DFT results

crystal	symmetry	case	experimental value	functional	remark	result
CsH$_5$Tl$_4$	R-3m, #166	-	-	vdW-DF3-opt2	doubtful: it includes the strain energy of another functional's geometry	ΔH$_f$ 0.29 eV per atom
α-MoNiO$_4$	C2/m, #12	(100) in-plane biaxial strain of +0.8%	unstrained MoNiO4 (C2/m): ordered moment = 1.62 μB (for Ni, 1.5 K, neutron powder diffraction)	v2-sregTM	-	highest spin magnetic moment among all atomic sites 1.624 μB
FeO$_6$Sr$_2$Ta	P4/mmm, #123	(001) in-plane biaxial strain of +3%	-	vdW-DF-cx	doubtful	energy relative to the unstrained structure 24.34 meV/atom; average in-plane stress (tensile positive) 9.911 GPa
Nb$_3$Ta$_8$	C2/m, #12	external pressure of 4.5 GPa	-	PBEsol	-	V/N 17.3 Å³ per atom
C$_2$N$_2$S$_2$	P2$_1$2$_1$2$_1$, #19	-	-	rev-vdW-DF2	-	calculated band gap E$_g$ 2.31 eV
C$_4$Hf$_2$SiZr	P3m1, #156	P3m1-type order, 10% pairs of dissimilar atoms	-	HSE06	-	V/N 14.6 Å³ per atom
Mg$_3$Pd$_2$RuSn$_3$	P-62m, #189	-	-	PET-OMAD-S (machine-learned potential)	-	min. optical phonon freq. at Γ (imag. as negative) 93.88 1/cm
TaPt2Ni	I4/mmm	-	-	r²SCAN-L	-	ΔH$_f$ -0.62 eV per atom
InSe	C2/m	+2% uniaxial strain along [100]	-	rVV10	doubtful: it relaxed to a cell whose proportions differ from the given one's by over 8%	V/N 27.8 Å³ per atom
Co$_4$Fe$_3$Pt$_3$	P3m1, #156	-	-	optB86b-vdW	-	magnetization M 1.59 μB/atom
AlIn2Se3	P1	+2.4% uniaxial strain along [010]	-	SevenNet-0+D3(BJ) (machine-learned potential)	-	energy relative to the unstrained structure 2.825 meV/atom; σ (uniaxial, tension positive) 1.328 GPa
C$_{14}$H$_{14}$N$_4$Se$_6$	P-1, #2	-	-	HSE06+D3(BJ)	-	V/N 10.9 Å³ per atom
HfZrIr2Co2In2	P-4m2	-2.4% biaxial strain in the (001) plane, other dimensions held	-	v2-sregTM	-	magnetization M 0.25 μB/atom
Al$_4$PtRh$_3$	Im-3m, #229	cell parameters taken from PtNi$_3$Al$_4$	-	HISS	-	mean density of states in a window of roughly ±0.2 eV centred on E$_F$ 0.327 states/eV per atom; c$_{11}$ 227.8 GPa; c$_{12}$ 331.7 GPa; c$_{44}$ 149.3 GPa
Ge$_6$HfPt$_6$	P6/mmm, #191	-	-	MS0	-	mean density of states in a window of roughly ±0.4 eV centred on E$_F$ 0.562 states/eV per atom
Cd$_4$HgO$_5$	C2/m, #12	(001) in-plane biaxial strain of +3.6%	-	r2SCAN	-	longest Hg–neighbour distance in the first coordination sphere 2.565 Å; strain perpendicular to the (001) plane -3.741 %
Mg$_4$NiPt$_2$RhSb$_4$	I222, #23	-	-	HISS	-	mean density of states in a window of roughly ±0.4 eV centred on E$_F$ 0.356 states/eV per atom
B$_2$Fe$_5$Zr	Immm, #71	-	-	PBEsol	-	V/N 10.8 Å³ per atom
NiAs-type TiTe	P63/mmc	-	-	MS2	doubtful: it includes the strain energy of another functional's geometry	ΔH$_f$ -0.68 eV per atom
Cu$_4$Nb	R-3m, #166	-	-	PBEsol	-	mean density of states in a window of roughly ±0.2 eV centred on E$_F$ 0.444 states/eV per atom
AgCsO$_2$	Cmcm, #63	-	-	PBEsol	doubtful	hole effective mass m$_h$* harmonically averaged over directions 3.067 m_0
Rb4Te3Se	Pm	-3% biaxial strain in the (001) plane	-	WC	-	calculated band gap E$_g$ 0.64 eV
Al$_2$SSe$_2$	I4$_1$md, #109	external pressure of 4 GPa	-	HSE06	-	V/N 24.4 Å³ per atom
Br$_3$Cs$_2$I$_2$Tl$_3$	C2/m, #12	-	-	DD-RSH-CAM	-	calculated band gap E$_g$ 4.55 eV